| Crystal | Symmetry | System | Functional | Remark | Result | expt. |
|---|---|---|---|---|---|---|
| tetragonal ordered W0.5Mo0.5O3 | P4mm | - | DFT-PBEsol | - | energy relative to the P4/nmm order with 100% unlike pairs -1.806 meV/atom | - |
| monoclinic SiO2 (silicon dioxide) | C2 | - | DFT-r2SCAN | doubtful | hole mass (harmonic mean over directions) 3.735 m_e | - |
| orthorhombic NaLuTi2O6 | Amm2 | - | MACE-MPA-0 (machine-learned potential) | - | energy of formation -3.11 eV/atom | - |
| zinc-blende InAs | F-43m | -1.5% uniaxial strain along [111] | PET-OMat-S+D3(BJ) (machine-learned potential) | without LO-TO splitting | top optical phonon 212 cm-1 | unstrained InAs (F-43m): highest zone-centre phonon 217 cm⁻¹ (at room temperature, by Raman scattering) |
| MnFe2Pd2Ni7 | Pmm2 | +1.6% uniaxial strain along [010], other dimensions held | TPSS | - | net moment 1.25 μB/atom | - |
| Zr2GaBi | Amm2 | - | PW91 | - | density of states within about 0.2 eV of the Fermi level 0.372 states/eV per atom; mean Fermi velocity 3.616 10⁵ m/s | - |
| rhombohedral ordered SnSe0.5Te0.5 | R-3m | - | DFT-r2SCAN | - | volume 29.5 Å³/atom | - |
| LaLuAl2O6 | R32 | +1% biaxial strain in the (0001) plane | PBE+D3(BJ) | - | mean electron mass 0.95 m_e | - |
| WAsBr | - | two-dimensional crystal, -0.5% biaxial strain in its plane | PW91 | doubtful | density of states within about 0.2 eV of the Fermi level 0.215 states/eV per atom | - |
| orthorhombic W2PtNi | Pmmm | +1.5% biaxial strain in the (001) plane | PET-OMat-S (machine-learned potential) | without LO-TO splitting | top optical phonon 221 cm-1 | - |
| ZrTi3O8 | P2/m | - | vdW-DF-cx | doubtful | mean electron mass 0.86 m_e | - |
| hexagonal Hf5Si3 | P63/mcm | on the lattice of Nb5Si3 | WC | - | density of states within about 0.4 eV of the Fermi level 0.433 states/eV per atom | - |
| hexagonal ZrSiC2 | P63mc | +1% biaxial strain in the (0001) plane | DFT-PBEsol | - | volume 13.3 Å³/atom | - |
| monoclinic SnSSe | C2/m | - | GW (G0W0 from PBE) | - | computed smallest direct gap 1.556 eV | - |
| CuAl3 | I4/mmm | on the lattice of AgAl3 | DFT-PBE | - | density of states within about 0.2 eV of the Fermi level 0.358 states/eV per atom; mean Fermi velocity 12.81 10⁵ m/s | - |
| Ga2B3P5 | Imm2 | - | DFT-PBEsol | - | lattice constant a 3.415 Å; lattice constant b 17.16 Å; lattice constant c 4.976 Å; density 3.721 g/cm³; mean distance to the nearest neighbour 2.052 Å; shortest distance from P to its first shell of neighbours 1.991 Å | - |
| triclinic Na6AsPS4Se4 | P1 | -0.5% biaxial strain in the (001) plane | DFT-PBEsol | - | hole mass (harmonic mean over directions) 0.818 m_e; energy relative to the unstrained cell 0.295 meV/atom; mean in-plane stress, positive in tension -0.222 GPa | - |
| tetragonal CsLiZnF4 | P4/mmm | at 6 GPa | HSE06@PBE | - | computed smallest direct gap 7.873 eV | - |
| CdCl2-type nickel dichloride | - | +2% biaxial strain in the (0001) plane | DFT (LDA) | - | volume 18.2 Å³/atom | unstrained NiCl2 (R-3m): volume 20.31 Å³/atom (diffraction) |
| orthorhombic Rb2Pt3S4 | Fmmm | - | DFT-PBE | - | computed band gap 1.37 eV | - |
| monoclinic TaVO5 | P21/m | +3.6% biaxial strain in the (001) plane | PET-OMAD-S+D3(BJ) (machine-learned potential) | - | energy relative to the unstrained cell 25.56 meV/atom; mean in-plane stress, positive in tension 9.362 GPa | - |
| Al2PSb | R3m | at 0.5 GPa | MACE-MPA-0 (machine-learned potential) | - | lowest optical phonon at the zone centre (negative if imaginary) 75.65 cm⁻¹ | - |
| trigonal AgIn | P3m1 | +2.4% biaxial strain in the (0001) plane | DFT-r2SCAN | - | computed band gap 0.00 eV | - |
| cubic ordered CdTe0.25S0.75 | P-43m | +2.4% uniaxial strain along [111] | DFT-PBEsol | without LO-TO splitting | top optical phonon 264 cm-1 | - |